DFT results

Formula	Symmetry	System	experimental value	Method	Remark	Result
Zr4LiZn3	P4/mmm	-	-	DFT (PBEsol)	-	incompressibility 94 GPa
ordered In0.4Ga0.4Al0.2P	Imm2	-	-	DFT (r2SCAN)	-	mean In–neighbor distance (4 nearest neighbors) 2.538 Å
BaNi2As2	P-3m1	-	BaNi2As2 (C2/m): Debye temperature = 211 K	DFT (PBEsol)	-	basal-plane ρλ 12.05 10⁻¹⁶ Ω m²; product of resistivity and electron mean free path along the c direction 16.34 10⁻¹⁶ Ω m²; ν_VRH 0.313; longitudinal sound velocity v_l (polycrystalline) 4.339 km/s; shear sound speed (polycrystalline) 2.263 km/s; Debye temperature from elastic wave velocities 278.1 K
YIrP2	I-4m2	-	-	hybrid DFT (HSE06)	-	lowest zone-center optical phonon frequency (negative if imaginary) 130.3 cm⁻¹
Ti3In	I4/mmm	+2% axial strain along [001] at fixed cross-section	-	hybrid DFT (HSE06)	-	calculated bandgap 0.00 eV
Tl3TaS4	I-43m	-	optical gap = 2.6 eV (optical transmittance edge)	hybrid DFT (HSE06)	-	calculated E_g^dir 3.441 eV
MoFe3Si2	P4/mmm	+0.8% strain applied along the [001] axis	-	DFT (r2SCAN)	-	calculated bandgap 0.00 eV
HfGaAl	P4/nmm	-	-	vdW-DF-cx	-	V/N 17.2 Å³/atom
ordered In0.25Al0.75Se	P6_3mc	same cell size and shape as InAl3Te4	-	DD-RSH-CAM	-	calculated bandgap 1.53 eV
TiNiCuAl	F-43m	+1% biaxial strain in the (001) plane	-	EAM (force field)	-	lowest zone-center optical phonon frequency (negative if imaginary) 161.1 cm⁻¹
ordered NaBeAs0.5P0.5	C2/m	-	-	PET-MAD-S 1.6+D3(BJ) (machine-learned potential)	-	V/N 17.3 Å³/atom
AlB7N8	P3m1	+1% biaxial strain in the (0001) plane	-	DFT-LDA	-	calculated E_g^dir 4.777 eV
BaIBr	Pnma	-	optical gap = 5.3 eV (78 K)	r2SCAN+D3(BJ)	-	calculated bandgap 3.98 eV
SrW2Si2C	P4/mmm	-	-	DFT (PBEsol)	-	c33 242.6 GPa; c44 94.53 GPa; direction-averaged ω_p 3.708 eV; basal-plane Drude plasma energy ħω_p 4.252 eV; Drude plasma energy ħω_p along the c axis 2.255 eV; mean ρ_0 × λ over crystal directions 16.69 10⁻¹⁶ Ω m²
CsLiMnTe2	I-4m2	ε_biax = -0.8% in the (001) plane	-	SevenNet-0 (machine-learned potential)	not the ground state	energy difference ΔE with respect to the unstrained lattice 0.404 meV per atom; average in-plane stress (σ_xx + σ_yy)/2 (tensile > 0) -0.235 GPa
Li2MgGeTe4	I-4	biaxially strained by +2% in the (001) plane, cell otherwise fixed	-	DFT (r2SCAN)	without LO-TO splitting	highest Γ-point phonon frequency 303 cm⁻¹
CdInBiTe	R3m	-	-	DFT-LDA	-	V/N 35.1 Å³/atom
LiTiPtAl	F-43m	-	-	mBJ	-	electron effective mass m* 0.70 m_e
CdZnSi2SbP3	P1	-	-	SevenNet-l3i5 (machine-learned potential)	-	Voigt–Reuss–Hill shear modulus 25.83 GPa; Young's modulus (Voigt–Reuss–Hill average) 68.31 GPa; maximum phonon frequency at Γ (simulation cell) 421.8 cm⁻¹; energy of mixing ΔE_mix (reference states: CdZnSi2P4 and CdZnSi2Sb4, both in space group I-4) 26.10 meV per atom; ν_VRH 0.322; longitudinal sound velocity v_l (polycrystalline) 4.887 km/s
BaRhAu2	R-3m	-	-	MACE-MPA-0 (machine-learned potential)	-	c44 8.03 GPa; ν_VRH 0.339
2H-copper(I) aluminate	-	ε_biax = +0.8% in the (10-10) plane	-	DFT (PBEsol)	-	energy difference ΔE with respect to the unstrained lattice 1.558 meV per atom; average in-plane stress (σ_xx + σ_yy)/2 (tensile > 0) 3.760 GPa
lithium niobate-type zinc metagermanate	-	-	-	DFT-LDA	-	V/N 9.3 Å³/atom
Ti2YS	R3m	same cell size and shape as Ti2InS	-	DFT (PBEsol)	without LO-TO splitting	highest Γ-point phonon frequency 470 cm⁻¹
MgYAuGa	F-43m	+2% axial strain along [110] at fixed cross-section	-	TM	doubtful: the cell may not be fully relaxed	energy difference ΔE with respect to the unstrained lattice 3.711 meV per atom; uniaxial stress (tension positive) 2.930 GPa
GaBP2	R3m	+3% biaxial strain in the (0001) plane	-	hybrid DFT (HSE06)	-	calculated E_g^dir 1.771 eV
HfV2Al4	I4/mmm	same cell size and shape as HfV2Ga4	-	rSCAN	-	DOS near E_F (about ±0.2 eV) 0.424 states/eV per atom
palladium diselenide	P2_1/c	ε_biax = -1% in the (001) plane	-	r2SCAN+rVV10	-	energy difference ΔE with respect to the unstrained lattice 1.015 meV per atom; average in-plane stress (σ_xx + σ_yy)/2 (tensile > 0) -0.722 GPa
CsInBiH	P3m1	-	-	PET-MAD-S 1.6 (machine-learned potential)	-	lowest zone-center optical phonon frequency (negative if imaginary) 53.76 cm⁻¹
CdRhNiPb	F-43m	-	-	DFT-LDA	without LO-TO splitting	highest Γ-point phonon frequency 171 cm⁻¹
Cd2YAsO6	R3	-	-	vdW-DF3-opt2	-	electron effective mass m* 0.29 m_e
CsGaS2	I4/mcm	-	-	optB88-vdW	doubtful: it includes the strain energy of another functional's geometry	ΔE_f -1.12 eV/atom
ordered In0.5Ga1.5Se2Te	Cm	-	-	hybrid DFT (HSE06)	-	ΔE_f -0.57 eV/atom